First-principles data

We ran DFT-HSE06 on a neutral v_O center (3-fold site) in ordered Rb0.5K0.5IO3 in Pm (30-atom cell, μ_i = μ_i(pure element)) (remark: doubtful: two programs disagree under PBEsol) and found that its formation energy E_f is 1.40 eV.

We ran DFT-PBEsol on an As_S center (next to 1 Cd and 3 Mg) in MgCd2S2Te in P3m1 (1 out of 18) (remark: doubtful) and found that its substitution energy is 2.15 eV.

We ran DFT-r2SCAN on LaZr7Si4 in Imma (far configuration) and found that its shortest La–La distance is 5.165 Å.

We ran DFT-PBEsol on InSn3 in P-6m2 and found that its unit-cell parameter a is 3.280 Å, its lattice parameter c is 11.22 Å, its mass density is 7.478 g/cm^3, its mean distance to the closest neighbouring atom is 3.280 Å and its min. internuclear distance is 3.280 Å.

When Cs2CeI5Br in Cm is calculated with DFT-PBEsol, the theoretical E_gap is 0.82 eV.

When Mo4Rh5Zn in P4/mmm is calculated with WC (remark: doubtful: it includes the strain energy of another functional's geometry), the ΔH_f is -0.26 eV atom⁻¹.

When Sn substituting for Ga (4-fold site) in Ca2AgGa3Ge4 in C222 (1 in 9) is calculated with DFT (LDA) (remark: doubtful: it includes the strain energy of another functional's geometry), the substitution energy is 0.46 eV.

When the (11-20) Ti3Cu4Al2 surface in P-3m1 (d_slab = 4.2 Å) is calculated with PBEsol+DMFT, the theoretical E_gap is 0.00 eV.

When a neutral v_Se center (site 2 of 5) in ordered PbCd3Se2.5Te1.5 in P1 (32-atom cell, μ_i = μ_i(pure element)) is calculated with DFT-r2SCAN, the formation energy E_f is 2.76 eV.

We ran r2SCAN+D3(BJ)-ATM on a neutral Ag_i center in KAgCl3 in C2/c (cell size N_atoms = 30) (remark: doubtful) and found that its total magnetic moment per cell is 1 μB.

When a (11-20)-oriented film of NbRuCo (t ≈ 8 Å, outermost Co atoms replaced with Ni) is calculated with DFT-PBEsol, the theoretical E_gap is 0.00 eV.

We ran DFT-HSE06 on the (101) α-CuAlBr4 surface (d_slab = 15.0 Å) and found that its theoretical min. direct gap is 4.157 eV. In experiments on bulk CuAlBr4 (P-42c), the optical gap is 4.39 eV (powder, diffuse reflectance onset).

When ordered Ge0.5Sn1.5SiC in P1 is calculated with DFT-r2SCAN, the mass density is 5.447 g/cm^3, the mean distance to the closest neighbouring atom is 2.154 Å, the unit-cell parameter a is 5.383 Å, the unit-cell edge length b is 5.476 Å, the lattice parameter c is 6.448 Å and the average distance between Ge and its 4 nearest neighbours is 2.546 Å.

We ran DFT-r2SCAN on an Al_Cd center in BeCdSi2As4 in I-4 (1 out of 4) and found that its theoretical largest gap near E_F is 1.267 eV and its theoretical highest occupied to lowest unoccupied eigenvalue gap is 0.000 eV.

When a neutral v_O center (2-fold site) in LiAlSi2O6 in C222 (40-atom cell, μ_i = μ_i(pure element)) is calculated with DFT-r2SCAN, the formation energy E_f is 6.14 eV.

When the (001) surface of Nb in Cccm (7.2 Å film) is calculated with HSE12s+SOC, the theoretical E_gap is 0.00 eV. Experiment gives bulk Nb (Im-3m) a band gap of 0 eV (a metal, no gap).